formula & space group & system & functional & result & observed \\
\hline
MgPb$_{4}$S$_{5}$ & R3m & - & LDA & computed lowest direct band-gap energy E$_{dir}$ 1.082 eV & - \\
MgMoO$_{4}$ & Cmcm & - & HSE06 & computed lowest direct band-gap energy E$_{dir}$ 5.445 eV & MgMoO4 (C2/m): band gap = 4.97 eV (single crystal, optical absorption edge) \\
S & P3$_{2}$21 & [1$\bar{1}$00]–[11$\bar{2}$0] shear strain: +2.4% & HSE06+D3 & computed lowest direct band-gap energy E$_{dir}$ 3.639 eV; elastic strain energy 0.138 meV/atom; σ$_{shear}$ 0.082 GPa & - \\
CdZn$_{3}$S$_{3}$Te & P3m1 & uniaxial [1$\bar{1}$00] strain of +1.5% & MVS & computed lowest direct band-gap energy E$_{dir}$ 1.260 eV & - \\
YKSTe & R3m & - & optPBE-vdW & computed lowest direct band-gap energy E$_{dir}$ 1.986 eV & - \\
RbIBr$_{2}$ & P6$_{3}$/mmc & in the unit cell of KIBr$_{2}$ & BEEF-vdW & computed lowest direct band-gap energy E$_{dir}$ 1.710 eV & - \\
rhombohedral ordered SnS$_{0.25}$Se$_{0.25}$Te$_{0.5}$ & R3m, No. 160 & ε$_{biax}$ = +1.2% in the (11-20) plane & mBJ & computed lowest direct band-gap energy E$_{dir}$ 0.456 eV & - \\
Fr$_{3}$CsPt$_{2}$H$_{4}$ & Amm2 & +3% equibiaxial strain in (100) & HISS & computed lowest direct band-gap energy E$_{dir}$ 2.252 eV; elastic strain energy 4.346 meV/atom; average in-plane normal stress (+ tensile, − compressive) 0.761 GPa & - \\
ordered Cd$_{0.25}$Zn$_{0.75}$Te & P$\bar{4}$m2 & -0.8% equibiaxial strain in (001) & CAM-B3LYP & computed lowest direct band-gap energy E$_{dir}$ 4.488 eV & - \\
Pb$_{2}$ZnSSe$_{2}$ & Imm2 & - & r2SCAN & computed lowest direct band-gap energy E$_{dir}$ 1.768 eV & - \\
ordered In$_{0.75}$Ga$_{0.25}$N & P3m1 & - & HSE06 & computed lowest direct band-gap energy E$_{dir}$ 0.995 eV & - \\
RbKAu$_{2}$SeS & Amm2 & +1% equibiaxial strain in (001) & TPSSh & computed lowest direct band-gap energy E$_{dir}$ 2.915 eV & - \\